1. KRhS2 (R3m): r²SCAN volume 20.1 Å³/atom
2. Sr2LiAl7 (P-4m2): HSE volume 22.3 Å³/atom
3. Ni3Au6Sn2Bi (P3m1): GGA-PBEsol volume 18.0 Å³/atom
4. InGeTe3 (P-31m): rev-vdW-DF2 volume 31.9 Å³/atom
5. CrMn2AuN (P4/mmm): GGA-PBEsol volume 11.8 Å³/atom
6. CoRh3Bi4S4 (R3): HSE volume 18.8 Å³/atom
7. Hf2Pd3Au4 (C2/m): GAM volume 17.7 Å³/atom
8. Cd2Zn3Ga3 (R32), +2% isotropic strain within the (0001) plane: r2SCAN+D3(BJ) volume 17.5 Å³/atom
9. Sc5AuAg4 (P4/mmm): HSE volume 20.1 Å³/atom
10. AlAsO4 (aluminum arsenate) (C222_1): HSE volume 16.1 Å³/atom; vs experiment: AlAsO4 (P3121): volume = 13.66 Å³/atom (diffraction)
11. Cu4CoSn2S7 (C2): MACE-MPA-0 (machine-learned potential) (remark: not the ground state) volume 19.9 Å³/atom
12. Ce2N2Cl5 (Cmmm): GGA-PBEsol volume 25.9 Å³/atom
13. W3B4 (Immm): HISS+SOC volume 9.4 Å³/atom
14. FeZn6 (Fm-3m): r²SCAN volume 14.5 Å³/atom
15. CrPd12 (Im-3): SevenNet-l3i5 (machine-learned potential) (remark: not the ground state) volume 15.7 Å³/atom
16. C7H4NiO2S7 (C2/c): vdW-DF-cx volume 14.2 Å³/atom; vs experiment: volume = 15.38 Å³/atom (diffraction)
17. antifluorite magnesium germanide (Fm-3m), +1% isotropic strain within the (111) plane: SevenNet-l3i5+D3(BJ) (machine-learned potential) volume 21.4 Å³/atom
18. Ag3AuHg2O8 (P-1): MACE-MPA-0 (machine-learned potential) volume 13.7 Å³/atom
19. Na2SrCaMg2Si2N6 (C2): HSE volume 12.6 Å³/atom
20. CrRhPd6 (P4/mmm): MACE-MPA-0 (machine-learned potential) volume 15.1 Å³/atom
21. zvyagintsevite (Pd3Pb): PET-OMat-S (machine-learned potential) volume 17.4 Å³/atom; vs experiment: volume = 16.16 Å³/atom (diffraction)
22. CrCu2ZnN (P4/mmm), -4.5% biaxial strain in the (001) plane: DFT-LDA volume 10.1 Å³/atom
23. SnCd6S3Se4 (R3m): r²SCAN volume 22.4 Å³/atom
24. RuBi2 (Pnnm): GGA-PBEsol volume 23.5 Å³/atom